Calculated properties

Boltzmann equation in the hybrid HSE06 run on YSc3O6 (space group P21/m) finished: relative coherence contribution to the lattice thermal conductivity at 300 K (BTE, HSE06) = 11.00 %, κ_lat anisotropy (most conductive over least conductive direction) at T = 300 K in HSE06 = 1.92, phonon thermal conductivity κph at 300 K in the direction of poorest heat conduction, calculated with HSE06 = 4.56 W/(m K), mean phonon Γ/ω (HSE06, 300 K) = 1.9 %, HSE06-BTE ⟨κl⟩ at 300 K = 6.34 W/(m K)
Boltzmann equation in the hybrid HSE06 run on SrHfGeO5 (space group C2/c, monoclinic) finished: relative coherence contribution to the lattice thermal conductivity at 300 K (BTE, HSE06) = 13.05 %, κ_lat anisotropy (most conductive over least conductive direction) at T = 300 K in HSE06 = 1.57, phonon thermal conductivity κph at 300 K in the direction of poorest heat conduction, calculated with HSE06 = 2.45 W/(m K), mean phonon Γ/ω (HSE06, 300 K) = 3.0 %, HSE06-BTE ⟨κl⟩ at 300 K = 2.94 W/(m K)
Boltzmann equation in the hybrid HSE06 run on Sr2Ru3O10 (space group C2, monoclinic) finished: relative coherence contribution to the lattice thermal conductivity at 300 K (BTE, HSE06) = 17.52 %, mean phonon Γ/ω (HSE06, 300 K) = 3.5 %
Boltzmann equation in the hybrid HSE06 run on Ca2VN3 (space group C2/c, monoclinic) finished: relative coherence contribution to the lattice thermal conductivity at 300 K (BTE, HSE06) = 18.54 %, max/min LTC anisotropy at 300 K (DFT-HSE06 + BTE) = 1.11, phonon thermal conductivity κph in the direction where it is lowest, from the Boltzmann equation with HSE06 at 300 K = 2.99 W/(m K), mean frequency-normalised phonon linewidth at 300 K from HSE06 Boltzmann transport = 2.43 %, orientation-averaged phonon thermal conductivity at 300 K calculated with the HSE06 hybrid functional = 3.15 W/(m K)
Boltzmann equation in the hybrid HSE06 run on Ho2MgGeO6 (space group P21/c, monoclinic) finished: relative coherence contribution to the lattice thermal conductivity at 300 K (BTE, HSE06) = 6.32 %, max/min LTC anisotropy at 300 K (DFT-HSE06 + BTE) = 1.05, phonon thermal conductivity κph at 300 K in the direction of poorest heat conduction, calculated with HSE06 = 6.65 W/(m K), mean frequency-normalised phonon linewidth at 300 K from HSE06 Boltzmann transport = 2.04 %, HSE06-BTE ⟨κl⟩ at 300 K = 6.77 W/(m K)
Boltzmann equation in the hybrid HSE06 run on Y2GaSe (space group Cmcm, orthorhombic) finished: relative coherence contribution to the lattice thermal conductivity at 300 K (BTE, HSE06) = 2.55 %, mean frequency-normalised phonon linewidth at 300 K from HSE06 Boltzmann transport = 0.58 %
Boltzmann equation in the hybrid HSE06 run on CaMgGeO4 (space group Pnma, orthorhombic) finished: relative coherence contribution to the lattice thermal conductivity at 300 K (BTE, HSE06) = 6.36 %, max/min LTC anisotropy at 300 K (DFT-HSE06 + BTE) = 1.54, phonon thermal conductivity κph in the direction where it is lowest, from the Boltzmann equation with HSE06 at 300 K = 4.53 W/(m K), mean phonon Γ/ω (HSE06, 300 K) = 1.8 %, orientation-averaged phonon thermal conductivity at 300 K calculated with the HSE06 hybrid functional = 6.01 W/(m K)
Boltzmann equation in the hybrid HSE06 run on Ti3O3N2 (space group Cmcm, orthorhombic) finished: relative coherence contribution to the lattice thermal conductivity at 300 K (BTE, HSE06) = 6.00 %, max/min LTC anisotropy at 300 K (DFT-HSE06 + BTE) = 1.24, phonon thermal conductivity κph at 300 K in the direction of poorest heat conduction, calculated with HSE06 = 8.90 W/(m K), mean frequency-normalised phonon linewidth at 300 K from HSE06 Boltzmann transport = 2.80 %, HSE06-BTE ⟨κl⟩ at 300 K = 10.31 W/(m K)
Boltzmann equation in the hybrid HSE06 run on BaLaAlO4 (space group P212121, orthorhombic) finished: relative coherence contribution to the lattice thermal conductivity at 300 K (BTE, HSE06) = 20.83 %, max/min LTC anisotropy at 300 K (DFT-HSE06 + BTE) = 1.05, phonon thermal conductivity κph in the direction where it is lowest, from the Boltzmann equation with HSE06 at 300 K = 1.91 W/(m K), mean frequency-normalised phonon linewidth at 300 K from HSE06 Boltzmann transport = 3.00 %, orientation-averaged phonon thermal conductivity at 300 K calculated with the HSE06 hybrid functional = 1.97 W/(m K)
Boltzmann equation in the hybrid HSE06 run on CuAu-I ordered InGaAs2 (space group P-4m2, tetragonal) finished: relative coherence contribution to the lattice thermal conductivity at 300 K (BTE, HSE06) = 0.00 %, max/min LTC anisotropy at 300 K (DFT-HSE06 + BTE) = 1.17, phonon thermal conductivity κph in the direction where it is lowest, from the Boltzmann equation with HSE06 at 300 K = 19.96 W/(m K), mean frequency-normalised phonon linewidth at 300 K from HSE06 Boltzmann transport = 0.80 %, orientation-averaged phonon thermal conductivity at 300 K calculated with the HSE06 hybrid functional = 22.2 W/(m K) [measured: In0.5Ga0.5As (alloy, F-43m): thermal conductivity 0.05 W/(cm K) (polycrystal, lattice part, minimum of the alloy series)]
Boltzmann equation in the hybrid HSE06 run on GePN3 (space group P21, monoclinic) finished: relative coherence contribution to the lattice thermal conductivity at 300 K (BTE, HSE06) = 0.12 %, max/min LTC anisotropy at 300 K (DFT-HSE06 + BTE) = 1.30, phonon thermal conductivity κph in the direction where it is lowest, from the Boltzmann equation with HSE06 at 300 K = 50.47 W/(m K), mean frequency-normalised phonon linewidth at 300 K from HSE06 Boltzmann transport = 0.50 %, orientation-averaged phonon thermal conductivity at 300 K calculated with the HSE06 hybrid functional = 57.7 W/(m K)
Boltzmann equation in the hybrid HSE06 run on Be2SeS (space group P-4m2, tetragonal) finished: relative coherence contribution to the lattice thermal conductivity at 300 K (BTE, HSE06) = 0.00 %, max/min LTC anisotropy at 300 K (DFT-HSE06 + BTE) = 1.39, phonon thermal conductivity κph in the direction where it is lowest, from the Boltzmann equation with HSE06 at 300 K = 66.74 W/(m K), mean frequency-normalised phonon linewidth at 300 K from HSE06 Boltzmann transport = 0.20 %, orientation-averaged phonon thermal conductivity at 300 K calculated with the HSE06 hybrid functional = 84.2 W/(m K)
Boltzmann equation in the hybrid HSE06 run on CsPt2Se3 (space group R-3m, rhombohedral) finished: relative coherence contribution to the lattice thermal conductivity at 300 K (BTE, HSE06) = 5.94 %, max/min LTC anisotropy at 300 K (DFT-HSE06 + BTE) = 8.62, phonon thermal conductivity κph in the direction where it is lowest, from the Boltzmann equation with HSE06 at 300 K = 0.32 W/(m K), mean frequency-normalised phonon linewidth at 300 K from HSE06 Boltzmann transport = 1.22 %, orientation-averaged phonon thermal conductivity at 300 K calculated with the HSE06 hybrid functional = 1.94 W/(m K)
Boltzmann equation in the hybrid HSE06 run on Zn2TaN3 (space group Cmc21, orthorhombic) finished: relative coherence contribution to the lattice thermal conductivity at 300 K (BTE, HSE06) = 0.87 %, max/min LTC anisotropy at 300 K (DFT-HSE06 + BTE) = 1.17, phonon thermal conductivity κph in the direction where it is lowest, from the Boltzmann equation with HSE06 at 300 K = 20.49 W/(m K), mean frequency-normalised phonon linewidth at 300 K from HSE06 Boltzmann transport = 0.98 %, orientation-averaged phonon thermal conductivity at 300 K calculated with the HSE06 hybrid functional = 21.9 W/(m K)
Boltzmann equation in the hybrid HSE06 run on holmium tin oxide pyrochlore finished: relative coherence contribution to the lattice thermal conductivity at 300 K (BTE, HSE06) = 20.00 %, max/min LTC anisotropy at 300 K (DFT-HSE06 + BTE) = 1.00, phonon thermal conductivity κph in the direction where it is lowest, from the Boltzmann equation with HSE06 at 300 K = 2.77 W/(m K), mean frequency-normalised phonon linewidth at 300 K from HSE06 Boltzmann transport = 4.70 %, orientation-averaged phonon thermal conductivity at 300 K calculated with the HSE06 hybrid functional = 2.77 W/(m K)
Boltzmann equation in the hybrid HSE06 run on BiRhS (space group P213, cubic) finished: relative coherence contribution to the lattice thermal conductivity at 300 K (BTE, HSE06) = 0.24 %, max/min LTC anisotropy at 300 K (DFT-HSE06 + BTE) = 1.00, phonon thermal conductivity κph in the direction where it is lowest, from the Boltzmann equation with HSE06 at 300 K = 30.02 W/(m K), mean frequency-normalised phonon linewidth at 300 K from HSE06 Boltzmann transport = 0.46 %, orientation-averaged phonon thermal conductivity at 300 K calculated with the HSE06 hybrid functional = 30.02 W/(m K)
Boltzmann equation in the hybrid HSE06 run on ZnSnO2 (space group C2/m) finished: relative coherence contribution to the lattice thermal conductivity at 300 K (BTE, HSE06) = 13.28 %, mean frequency-normalised phonon linewidth at 300 K from HSE06 Boltzmann transport = 3.84 %, orientation-averaged phonon thermal conductivity at 300 K calculated with the HSE06 hybrid functional = 2.27 W/(m K)
Boltzmann equation in the hybrid HSE06 run on ErAl3Ge3 (space group R-3) finished: relative coherence contribution to the lattice thermal conductivity at 300 K (BTE, HSE06) = 3.00 %, mean phonon Γ/ω (HSE06, 300 K) = 1.1 %
Boltzmann equation in the hybrid HSE06 run on chalcopyrite copper gallium ditelluride finished: relative coherence contribution to the lattice thermal conductivity at 300 K (BTE, HSE06) = 1.30 %, κ_lat anisotropy (most conductive over least conductive direction) at T = 300 K in HSE06 = 1.05, phonon thermal conductivity κph at 300 K in the direction of poorest heat conduction, calculated with HSE06 = 9.78 W/(m K), mean phonon Γ/ω (HSE06, 300 K) = 1.1 %, HSE06-BTE ⟨κl⟩ at 300 K = 9.93 W/(m K) [measured: thermal conductivity 8 W/(m K) (polycrystal, 295 K, laser flash with Dulong-Petit heat capacity)]
Boltzmann equation in the hybrid HSE06 run on Cr2UO6 (space group P-31m, trigonal) finished: relative coherence contribution to the lattice thermal conductivity at 300 K (BTE, HSE06) = 1.00 %, mean phonon Γ/ω (HSE06, 300 K) = 0.8 %
Boltzmann equation in the hybrid HSE06 run on monoclinic Y2O3 (space group C2/m) finished: relative coherence contribution to the lattice thermal conductivity at 300 K (BTE, HSE06) = 13.28 %, max/min LTC anisotropy at 300 K (DFT-HSE06 + BTE) = 1.34, phonon thermal conductivity κph at 300 K in the direction of poorest heat conduction, calculated with HSE06 = 3.93 W/(m K), mean frequency-normalised phonon linewidth at 300 K from HSE06 Boltzmann transport = 3.70 %, HSE06-BTE ⟨κl⟩ at 300 K = 4.52 W/(m K) [measured: Y2O3 (Ia-3): thermal conductivity 14 W/(m K) (293 K)]
Boltzmann equation in the hybrid HSE06 run on NaLiTe (space group Pnma, orthorhombic) finished: relative coherence contribution to the lattice thermal conductivity at 300 K (BTE, HSE06) = 6.00 %, max/min LTC anisotropy at 300 K (DFT-HSE06 + BTE) = 1.12, phonon thermal conductivity κph in the direction where it is lowest, from the Boltzmann equation with HSE06 at 300 K = 1.84 W/(m K), mean frequency-normalised phonon linewidth at 300 K from HSE06 Boltzmann transport = 3.20 %, orientation-averaged phonon thermal conductivity at 300 K calculated with the HSE06 hybrid functional = 1.94 W/(m K)
Boltzmann equation in the hybrid HSE06 run on MgGe(BO3)2 (space group R-3) finished: relative coherence contribution to the lattice thermal conductivity at 300 K (BTE, HSE06) = 1.80 %, max/min LTC anisotropy at 300 K (DFT-HSE06 + BTE) = 1.73, phonon thermal conductivity κph in the direction where it is lowest, from the Boltzmann equation with HSE06 at 300 K = 11.83 W/(m K), mean frequency-normalised phonon linewidth at 300 K from HSE06 Boltzmann transport = 0.78 %, orientation-averaged phonon thermal conductivity at 300 K calculated with the HSE06 hybrid functional = 17.58 W/(m K)
Boltzmann equation in the hybrid HSE06 run on thortveitite-type YPS finished: relative coherence contribution to the lattice thermal conductivity at 300 K (BTE, HSE06) = 3.00 %, max/min LTC anisotropy at 300 K (DFT-HSE06 + BTE) = 1.59, phonon thermal conductivity κph in the direction where it is lowest, from the Boltzmann equation with HSE06 at 300 K = 7.30 W/(m K), mean frequency-normalised phonon linewidth at 300 K from HSE06 Boltzmann transport = 1.58 %, HSE06-BTE ⟨κl⟩ at 300 K = 9.41 W/(m K), average lattice thermal conductivity at 300 K for a grain size of 20 nm (HSE06) = 3.81 W/(m K) [measured: thermal conductivity 5.4 W/(m K) (295 K)]